Crystal, Space group, Theory, Result, measured
KTaO3, R-3, HSE, calculated minimum direct energy gap 6.33 eV, "KTaO3 (Pm-3m): smallest direct gap = 4.35 eV (single crystal, spectroscopic ellipsometry)"
SrZnBiH, P3m1, HSE, calculated minimum direct energy gap 1.07 eV; mass per unit volume 6.65 g/cm3; energy above the convex hull of competing phases -68 meV atom⁻¹, -
K3Mg2F7, I4/mmm, r2SCAN0, calculated minimum direct energy gap 10.57 eV; mass per unit volume 3.04 g/cm3; energy above the convex hull of competing phases 0 meV atom⁻¹, -
orthorhombic NiSeS, "Pca21, No. 29", HSE, calculated minimum direct energy gap 1.22 eV, -